Simulation summary

Task: estimate the MACE-MPA-0+D3(BJ) (machine-learned potential) result for W3MoS6Se2 [P3m1] (+3% uniaxial strain along [11-20]).
Answer: mean atomic volume 19 Å³ per atom

Q: What does HSE06 give for tetragonal O3PbTi ((100) in-plane biaxial strain of +2.4%)?
A: The calculated Eg (direct) is 3.713 eV.

Q: What does PBE0@PBE give for Mg2Na4S3Se [#42] (+1.5% uniaxial strain parallel to [010])?
A: The calculated electronic band gap is 4.3 eV.

Q: What does PBEsol give for ZrTi5N6 [C2/m] (+2.4% uniaxial strain along [010], other dimensions held)?
A: The mean density of states in a window of roughly ±0.4 eV centred on EF is 0.408 states/eV per atom, the ΔE vs. the undeformed cell is 8.771 meV per atom and the uniaxial stress (+ tensile, − compressive) is 11.56 GPa.

Task: estimate the PET-OMat-S (machine-learned potential) result for NbSiC2 [P3m1].
Answer: formation energy per atom 0.1 eV atom⁻¹

Task: estimate the PET-MAD-S 1.6 (machine-learned potential) result for MoS9W2 [#164] (remark: without LO-TO splitting).
Answer: ω_max(Γ) 484 cm^-1

Q: What does PBE give for Mg2TiGeO6 [R3]?
A: The me* is 1.36 mₑ.

Q: What does PBEsol give for Ga2NSb [Cm]?
A: The mean atomic volume is 19 Å³ per atom.

Q: What does PBE give for AlBe4Cu [#216] ((110) in-plane biaxial strain of -1.5%)?
A: The calculated electronic band gap is 0.0 eV.

Q: What does PBE+D3(BJ) give for B2NSb [Amm2]?
A: The crystal density is 4.810 g/cc, the mean distance to the closest neighbouring atom is 1.628 Å, the lattice parameter along the a axis is 2.953 Å, the unit-cell edge length b is 6.502 Å, the lattice constant c is 5.659 Å and the mean distance between the antimony site and the 3 closest atoms is 2.110 Å.

Q: What does PBEsol give for HfO9Si3Sr [#188]?
A: The formation energy per atom is -3.1 eV atom⁻¹.

Q: What does LDA give for NaCl-type SbSn (-2% uniaxial strain parallel to [111])?
A: The mean atomic volume is 27 Å³ per atom.
When unstrained SbSn (Fm-3m) is measured, the volume is 28.79 Å³/atom (diffraction).

Task: estimate the PBE+U result for Eu2Mo2Ni15 [#166].
Answer: net magnetization 0.5 Bohr magnetons per atom

Task: estimate the r2SCAN result for MgNiFe4O8 [R3m].
Answer: net magnetization 1.6 Bohr magnetons per atom
In experiments on MgNiFe4O8 (alloy, Fd-3m), the saturation moment per atom is 0.2132 μB (nanostructure, 5 K, SQUID saturation magnetization).

Q: What does PBE give for Hf3O9PbSr2 [#123] (pressurized to 4 GPa)?
A: The lattice parameter along the a axis is 4.111 Å, the lattice constant c is 12.34 Å, the crystal density is 8.460 g/cc and the mean distance to the closest neighbouring atom is 2.221 Å.

Task: estimate the r2SCAN result for Nb2O8TiW [#6].
Answer: distance from titanium to the closest atom in its first coordination shell 1.938 Å and maximum distance from Ti to its first-shell neighbors 2.015 Å